C7H7NO6Sr (P-1): theory against experiment

Volume
- measured: 10.44 Å³/atom (293 K, diffraction)
- calculated, r2SCAN+rVV10: 10.05 Å³/atom